Calculated properties

| compound | symmetry | case | lab value | theory | remark | result |
|---|---|---|---|---|---|---|
| (110) Ga<sub>2</sub>PBi surface | I-42d | d<sub>slab</sub> = 10.4 Å | - | SCAN | doubtful: it includes the strain energy of another functional's geometry | E<sub>surf</sub> 0.6 J/m² |
| ScY<sub>3</sub>O<sub>6</sub> | R-3 | Mn-for-Sc substitution (site 2 of 2), substituted fraction x = 1/4 | - | r²SCAN | doubtful: two programs disagree under PBEsol | substitution energy 6.0 eV |
| (100) Rh<sub>5</sub>Ge<sub>3</sub> surface | Pbam | d<sub>slab</sub> = 13.5 Å | - | r²SCAN | - | WF 4.5 eV |
| (010) Ga<sub>5</sub>ZnAg<sub>6</sub> surface | C2/m | d<sub>slab</sub> = 4.4 Å | - | r²SCAN | doubtful | mean density of states in a window of roughly ±0.2 eV centred on E<sub>F</sub> 0.572 states/eV per atom |
| tantalum pentoxide | Pmmn | As-for-O substitution (site 1 of 3), x_As = 10% | - | GGA-PBEsol | doubtful: the moment doesn't fit the electron count, so bands are partly filled on this k-mesh | total magnetic moment per cell 0.714 Bohr magnetons; maximum atom-resolved spin moment 0.314 Bohr magnetons |
| GaCoFeRu | F-43m | Zn-for-Co substitution, x_Zn = 25% | - | r²SCAN+SOC | - | mean density of states in a window of roughly ±0.4 eV centred on E<sub>F</sub> 0.356 states/eV per atom; total magnetic moment per cell 17.75 Bohr magnetons; maximum atom-resolved spin moment 3.046 Bohr magnetons; maximum magnitude of the site-projected orbital moment 0.052 Bohr magnetons |
| NiMnSTe | R3m | neutral Te monovacancy, 28-atom supercell | - | rVV10 | - | mean density of states in a window of roughly ±0.4 eV centred on E<sub>F</sub> 0.638 states/eV per atom; spin polarization near the Fermi level 34.89 %; total magnetic moment per cell 22.87 Bohr magnetons; maximum atom-resolved spin moment 3.610 Bohr magnetons |
| K2MoO2S2 | C2/c | neutral O vacancy, 28-atom cell | - | HSE | - | mean outward displacement of first-shell atoms from the defect site 0.219 Å; maximum change in position of a host atom 1.367 Å |
| rutile NiF2 | P42/mnm | Sb substituting for Ni, 1 in 8 | - | N12 | doubtful: it includes the strain energy of another functional's geometry | substitution energy -0.1 eV |
| RhRuSr<sub>2</sub>O<sub>6</sub> | R-3 | Na-for-Sr substitution, substituted fraction x = 1/6 | - | GGA-PBEsol | - | substitution energy 3.4 eV |
| InGa3Al2N6 | P2 | neutral Ga vacancy (site 2 of 2), 24-atom cell | - | PBEsol+D3(BJ) | - | total magnetic moment per cell 3 Bohr magnetons; maximum atom-resolved spin moment 0.254 Bohr magnetons |
| Cu<sub>2</sub>SrSi<sub>2</sub> | I4/mmm | - | volume 17.64 Å³/atom (diffraction) | r²SCAN | - | V/N 17 Å³/atom |
| kesterite-type copper zinc germanium sulfide | - | - | band gap 2.07 eV (300 K, optical transmission) | PBE0 | - | calculated largest eigenvalue gap in the neighborhood of the Fermi level 2.698 eV; calculated E<sub>LUMO</sub> − E<sub>HOMO</sub> 2.698 eV |
| CuNi | P6<sub>3</sub>/mmc | - | - | GGA-PBEsol | - | V/N 11 Å³/atom |
| Fe7Pt3Ni2 | P2/m | neutral O interstitial, 24-atom cell | - | GGA-PBEsol | - | maximum change in position of a host atom 0.191 Å |
| NiPdFe<sub>2</sub> | I4/mmm | - | - | EAM (force field) | without LO-TO splitting | highest optical phonon frequency at Γ 257 1/cm |
| Al<sub>2</sub>GaCuRh<sub>2</sub>Hf<sub>3</sub> | Cm | Ge-for-Al substitution, substituted fraction x = 1/6 | - | r²SCAN+SOC | doubtful: the average over energy may be far from the value at the Fermi level itself, and can even change the other way | mean density of states in a window of roughly ±0.4 eV centred on E<sub>F</sub> 0.322 states/eV per atom |
| SrO4Cl2 | Ccce | sheet, 2 layers | - | HSE06+D3 | - | cleavage energy E<sub>cl</sub> 0.2 J/m² |
| In<sub>2</sub>MgSr<sub>2</sub> | P4/mbm | Sn-for-In substitution, substituted fraction x = 1/12 | - | AM05 | doubtful: it includes the strain energy of another functional's geometry | substitution energy -0.6 eV |
| Mg2TaN3 | - | (100) film, about 10 Å thick ({11-20} on the underlying hexagonal axes), with Ca for the outermost Mg | - | vdW-DF | - | electron affinity 0.4 eV |
| ordered Hg<sub>0.4</sub>Zn<sub>0.6</sub>Se<sub>0.4</sub>Te<sub>0.6</sub> | Cm | neutral antisite Hg on the Zn sublattice (site 3 of 3), 30-atom simulation cell, with respect to the elemental phases | - | GGA-PBEsol | - | formation energy 0.7 eV |
| Ni<sub>4</sub>Pt<sub>5</sub>Co | P4/mmm | - | - | EAM (force field) | - | V/N 13 Å³/atom |
| PdMnTe | R3m | vanadium-for-Mn substitution, substituted fraction x = 1/8 | - | HSE | - | total magnetic moment per cell 2.037 Bohr magnetons; maximum atom-resolved spin moment 4.538 Bohr magnetons |
| In<sub>3</sub>Na | Pm-3m | neutral In monovacancy, 32-atom supercell | - | r²SCAN | - | mean outward displacement of first-shell atoms from the defect site -0.022 Å; maximum change in position of a host atom 0.199 Å |